Calculated properties

[perturbation theory (r2SCAN)] GeSiTe3 [R-3], temperature: 600, bands: hse06, carriers: electrons, doping: 19: optical dielectric constant (AMSET input) = 9.3
[DD-RSH-CAM] SiC [#61]: calculated Eg^dir − Eg (DD-RSH-CAM) = 0.07 eV
[r2SCAN+U] indium vanadium oxide (InV3O9) [#15]: magnetic moment per atom = 0.00 μ_B/atom
[DFT (PBEsol)] Ti4ON4(001) slab [#87]: E_vac − EF = 3.65 eV
[DFT (r2SCAN)] Na4Al3Ge3O12Br [#218]: B0 = 57 GPa
[r2SCAN+U] copper tantalum oxide (CuTaO3) [#12]: average volume per atom = 13.8 Å^3/atom
[DFT (r2SCAN)] Li-Ni-Sn compound Li2NiSn [#216]: magnetic moment per atom = 0.00 μ_B/atom
[DFT (r2SCAN)] Tl2AgBrCl2 [I4/mmm]: magnetic moment per atom = 0.00 μ_B/atom
[the Boltzmann equation for a metal (on r2SCAN's electron-phonon coupling, with PBEsol's spin-orbit correction)] platinum selenide (Pt2Se3) [#166] (remark: relaxed again to a c axis 7% longer than its try's): electron MFP at 300 K (r²SCAN, incl. SOC correction if any) = 6.3 nm, ρph(300 K) from r2SCAN with any SOC correction = 60.72 μΩ·cm
[DFT (r2SCAN)] lead tin oxide (PbSn2O6) [#136], (210)-oriented surface: γ_surf = 1.36 J/m^2
[r2SCAN+rVV10] NiAs-type MgTe [P63/mmc]: calculated minimum direct band gap = 2.79 eV; vs measured: MgTe (F-43m): band gap 3.5 eV (quoted in the Experimental column of Table 1)
[hybrid DFT (HSE06)] Cd2Ge3TeS5 [#9]: calculated band-gap energy = 2.26 eV
[DFT (r2SCAN)] zinc silicide (Zn4Si) [#87]: volumetric mass density = 6.60 g/cc, E_hull (compound itself excluded from the hull) = 184 meV atom⁻¹, E_coh per atom = 1.92 eV/atom, N(EF) = 0.27 per eV per atom
[AMSET without the carriers' screening of phonons (r2SCAN's bands fitted to HSE06's, with spin-orbit coupling)] ScGe2SbTe6 [#146], temperature: 600, bands: hse06, carriers: electrons, doping: 19: AMSET-calculated electron mobility μe at 600 K = 12 cm²/Vs, μe (AMSET, 600 K, second-best axis) = 17 cm²/Vs, relative contribution of polar optical phonons to electron scattering in the pure crystal at 600 K = 97 %, Fröhlich scattering rate for electrons in the pristine material at 600 K = 141.4 per ps, electron mobility at n = 10¹⁹ cm⁻³ and 600 K (AMSET) = 11 cm²/Vs, AMSET n-type conductivity at 600 K for n = 10¹⁹ cm⁻³ = 17 S/cm
[DFT (r2SCAN)] bismuth tantalum niobium oxide (Bi4Ta6Nb13O13) [#99], (001)-oriented surface: γ_surf = 0.41 J/m^2
[DFT (r2SCAN)] scandium rhenium germanide (Sc3Re2Ge3) [#193]: average volume per atom = 17.0 Å^3/atom
[DFT (PBEsol)] TiNbB4 [P6/mmm], (11-24) surface: E_vac − EF = 4.35 eV
[r2SCAN+rVV10] silver mercury gallium selenide (AgHgGaSe3) [#20]: heat of formation = -0.42 eV/atom
[r2SCANh] calcium indium oxide (CaIn2O4) [#227]: calculated band-gap energy = 3.45 eV; vs measured: CaIn2O4 (orthorhombic, Pnma): band gap 3.88 eV (powder, diffuse reflectance)
[DFT (r2SCAN)] Cu2GaBS4 [I-4], (121) surface (remark: may be polar): γ_surf = 0.73 J/m^2
[DFT (r2SCAN)] CuSiP2 [#122]: magnetic moment per atom = 0.00 μ_B/atom
[hybrid DFT (HSE06)] AuGaO2 [R-3m]: calculated band-gap energy = 1.02 eV
[r2SCAN+rVV10] rubidium silver indium antimonide (Rb2AgInSb2) [#72]: heat of formation = -0.43 eV/atom
[phonons alone in r2SCAN, at 300 K] Ca-Pd compound CaPd [#63], spin-orbit: if heavy: ρph(300 K) from r2SCAN with any SOC correction = 15.61 μΩ·cm, electron MFP at 300 K (r²SCAN, incl. SOC correction if any) = 24.5 nm
[Boltzmann equation in r2SCAN+U] nickel oxide (Ni2O3) [#12], temperature: 300 (remark: without scattering by spins): directionally averaged κL at 300 K (BTE, r2SCAN+U) = 24.69 W m-1 K-1, r2SCAN+U phonon thermal conductivity at 300 K in the direction of poorest heat conduction = 8.18 W m-1 K-1, maximum-to-minimum directional phonon thermal conductivity ratio at 300 K from r²SCAN+U = 5.3
[r2SCAN+rVV10] cobalt boride (CoB) [#216]: heat of formation = 0.65 eV/atom
[DFT (r2SCAN)] Zn4GeSiS4 [R3m]: heat of formation = -0.71 eV/atom
[DFT (r2SCAN)] B2O3 [Pbcn]: volumetric mass density = 3.09 g/cc, E_hull (compound itself excluded from the hull) = 23 meV atom⁻¹, E_coh per atom = 6.70 eV/atom; vs measured: B2O3 (amorphous): density 1.85 g/cm³ (glass); B2O3 (phase not stated): cohesive energy 748.81 kcal/mol (single crystal, 0 K)
[r2SCAN+rVV10] TlNdSe2 [R-3m] (remark: 4f moments left out): magnetic moment per atom = 0.00 μ_B/atom
[DFT (r2SCAN)] zinc gallium nitride (Zn3Ga3N5) [#10], (001)-oriented surface: γ_surf = 0.51 J/m^2
[r2SCAN+rVV10] zinc telluride (ZnTe2) [#205], (210)-oriented surface: γ_surf = 0.38 J/m^2
[hybrid DFT (HSE06)] thallium silver gallium telluride (Tl4AgGaTe4) [#5]: calculated band-gap energy = 0.99 eV